(100) C49 TiSi2 surface, 3.5-Å-thick slab by DFT (PBEsol) -> average nearest-neighbor distance ⟨d_NN⟩ 2.435 Å, slab thickness d between the centres of the outermost atoms 2.366 Å, closest atom–atom distance 2.373 Å
(110) ZnSe surface, 17.9-Å-thick slab by DFT (PBEsol) -> γ_surf 0.4 J/m²; vs experimental value: surface energy = 0.6 J/m² ((110) face, fracture energy, fracture experiments)
As2S2Te [No. 109] by PBEsol+D3 (remark: doubtful: it relaxed to a cell whose proportions differ from the given one's by over 8%) -> mean atomic volume 23 Å³/atom
NiCuIn [No. 156] by DFT (PBE) (remark: doubtful: it includes the strain energy of another functional's geometry) -> heat of formation 0.1 eV per atom
gray As, two-dimensional crystal, 4L by rev-vdW-DF2 -> vacuum work function 4.5 eV; vs experimental value: As (R-3m): work function = 3.75 eV (flagged relatively uncertain, photoemission)
(001) RbSO2F surface [No. 11], 20.4-Å-thick slab by PBE+D3(BJ) -> calculated smallest direct gap 4.101 eV
In4P3As [Amm2] by MACE-MPA-0 (machine-learned potential) -> mean atomic volume 27 Å³/atom
Li4H3O3Cl [No. 11] by DFT (PBEsol) -> electron band mass 0.57 mₑ
(110) NiSi2 surface [No. 225], 5.8-Å-thick slab by DFT (r2SCAN) -> γ_surf 1.4 J/m²
θ-Al2O3, neutral O vacancy defect (site 3 of 3), 30-atom supercell by PBE0@PBE -> calculated largest energy gap near the Fermi level 5.137 eV, calculated energy gap between occupied and unoccupied states 5.137 eV; vs experimental value: undoped Al2O3 (θ, C2/m): band gap = 7.4 eV
AuTlI4 [No. 14], two-dimensional crystal, 1 layer thick by HSE06@PBE -> calculated VBM–CBM gap 1.4 eV
(11-20) ordered Hg0.2Zn0.8S surface [No. 160], 3.8-Å-thick slab by PBEsol+D3(BJ) -> calculated VBM–CBM gap 2.7 eV
2H-SnS2 [P-3m1], Sb substituting for Sn, 1 in 9 by r²SCAN+rVV10 (remark: doubtful) -> total spin moment m_s of the cell 0.481 Bohr magnetons, largest atomic spin magnetic moment 0.077 Bohr magnetons
(001) rock salt PbSe surface [No. 225], 15.6-Å-thick slab by hybrid DFT (HSE06) -> electron affinity (EA) 3.6 eV; vs experimental value: PbSe (Fm-3m): electron affinity = 4.2 eV
ordered Ta0.5Nb0.5C [No. 187] by DFT (PBE) -> heat of formation -0.2 eV per atom
(110) chalcopyrite ZnSnP2 surface [No. 122], 6.0-Å-thick slab by DFT (PBE) -> valence band maximum below the vacuum level 5.1 eV; vs experimental value: ZnSnP2 (I-42d): ionisation energy = 5.2 eV
LaHg2 [No. 191], Ca-for-La substitution, 1-in-12 doping, with -3% equibiaxial strain parallel to (0001) by DFT (PBE) -> unit-cell edge length a 4.933 Å, unit-cell edge length c 3.785 Å, doped-site bond distance d_avg, averaged over the 14 nearest neighbours 3.484 Å, per-atom volume change ΔV/V_0 0.084 %
Au2O3 [Fdd2], (010) surface, 12.8 Å film by DFT (LDA) -> calculated smallest direct gap 0.293 eV
TiMoN [No. 109] by DFT (PBEsol) -> mean atomic volume 12 Å³/atom
(100) Ga2AlSb3 surface [No. 44], 4.3-Å-thick slab by rVV10 -> electron affinity (EA) 4.0 eV
Ga6SbBi5 [No. 25], neutral Ga vacancy defect (site 4 of 4), 24-atom supercell by DFT (r2SCAN) -> average outward breathing displacement of the defect's nearest neighbours -0.342 Å, maximum change in position of a host atom 0.388 Å
Cu, neutral interstitial H, 27-atom supercell by DFT (LDA) -> density of states within about 0.4 eV of the Fermi energy 0.285 states/eV per atom
ordered AlSe0.5S0.5 [No. 164] by HSE06@PBE -> calculated smallest direct gap 3.134 eV
(111) vacancy-ordered double perovskite Rb2PdCl6 surface, 5.7-Å-thick slab by DFT (r2SCAN) -> calculated smallest direct gap 1.799 eV